Simulation summary

Task: estimate the DFT-r2SCAN result for Cu<sub>3</sub>Se<sub>2</sub>S(010) surface (space group Cmcm, orthorhombic).
Answer: WF 5.10 eV

Task: estimate the optB86b-vdW result for HfSnCl<sub>2</sub>F<sub>4</sub> (space group Cm, monoclinic).
Answer: E<sub>exfol</sub> 37.9 meV/Å²

Q: What does DFT-r2SCAN give for Ta<sub>3</sub>C<sub>2</sub>Sb<sub>2</sub> (space group R-3m, rhombohedral)?
A: The formation enthalpy is -0.42 eV atom⁻¹.

Q: What does DFT-HSE06 give for ZnGa<sub>4</sub>SnSi<sub>3</sub>O<sub>15</sub> (space group P2<sub>1</sub>/m, monoclinic)?
A: The calculated minimum vertical gap between the valence and conduction bands is 4.08 eV, the calculated band gap including spin-orbit coupling is 4.07 eV, the volumetric mass density is 4.59 g cm⁻³ and the ΔE vs. competing phases is 73 meV per atom.

Task: estimate the DFT-r2SCAN result for VW2O6 (space group P42/mnm).
Answer: bulk modulus B 267 GPa

Task: estimate the DFT-r2SCAN result for NbBi (space group I-4, tetragonal).
Answer: mean atomic volume 26.3 Å^3/atom

Task: estimate the DFT-HSE06 result for MnSb<sub>2</sub>O<sub>6</sub> (space group P4<sub>2</sub>/mnm, tetragonal).
Answer: calculated minimum vertical gap between the valence and conduction bands 1.11 eV, volumetric mass density 6.25 g cm⁻³ and ΔE vs. competing phases 12 meV per atom
Experiment gives MnSb2O6 (P321) a band gap of 1.78 eV (nanostructure, photoacoustic spectroscopy).

Q: What does r²SCAN+rVV10 give for the (101) surface of HfSnSe3 (space group Pnma)?
A: The specific surface energy is 0.25 J m⁻².